| formula | space group | case | method | remark | result | experimental value |
|---|---|---|---|---|---|---|
| monoclinic ordered Ba0.5Sr1.5MgAs2 | #8 | - | vdW-DF | - | energy of formation -1.22 eV per atom | - |
| tetragonal Al2BeTe4 | #82 | - | PBEsol | - | bulk modulus 38 GPa | - |
| orthorhombic ITeY | #59 | - | r²SCAN+D3(BJ) | - | volume 38.3 Å³ per atom | - |
| tetragonal Cd2Ni3W | #123 | - | r2SCAN | - | lowest optical phonon at the zone centre (negative if imaginary) 73.17 cm⁻¹ | - |
| hexagonal BBaFMgO3 | #174 | - | MS1 | - | computed smallest direct gap 5.746 eV | - |
| BeZnCd2SeTe3 | Amm2 | - | HISS+SOC | - | computed band gap 1.76 eV | - |
| orthorhombic N | #63 | +1.5% uniaxial strain along [010] | HSE06+D3 | - | computed smallest direct gap 9.624 eV; energy relative to the unstrained cell 0.010 meV/atom; uniaxial stress, positive in tension 0.060 GPa | N2 (Pa-3): optical gap 8.5 eV (film, 6 K, VUV absorption) |
| rhombohedral ordered Mg0.25Zn0.75O | #160 | - | HSE06 | - | computed smallest direct gap 2.813 eV | Mg0.25Zn0.75O (alloy, wurtzite, P63mc): band gap 3.8 eV (film, 300 K, optical absorption) |
| trigonal AgIn2Ni | #164 | - | optB86b-vdW | - | density of states within about 0.4 eV of the Fermi level 0.488 states/eV per atom | - |
| monoclinic Ag3AuNb | #8 | - | PET-OMat-S (machine-learned potential) | - | shear modulus (Hill average) 30.58 GPa; Young's modulus (Hill average) 84.55 GPa; highest zone-centre vibration of the computed cell 170.6 cm⁻¹; energy of mixing from NbAu4 and NbAg4 in the I4/m structure -32.49 meV/atom; Poisson's ratio (Hill average) 0.382; longitudinal speed of sound in a polycrystal 3.740 km/s | - |
| cubic GeLiRh2 | #225 | on the lattice of LiCu2Ge | r²SCAN-L | - | density of states within about 0.2 eV of the Fermi level 0.263 states/eV per atom; mean Fermi velocity 8.208 10⁵ m/s | - |
| Zr4BiAs3Se4 | Cm | - | AM05 | doubtful: it includes the strain energy of another functional's geometry | energy of mixing from ZrAsSe and ZrBiSe in the Immm structure 7.965 meV/atom | - |